YFe2Si2 (I4/mmm): calculated and measured properties

Lattice constant a: calculated: r2SCAN 3.955 Å; PBEsol 3.918 Å | experiment: 3.907 Å (ThCr2Si2 type); 3.91 Å (powder)
Lattice constant c: calculated: PBEsol 9.441 Å; r2SCAN 9.43 Å | experiment: 9.927 Å (ThCr2Si2 type); 9.92 Å (powder)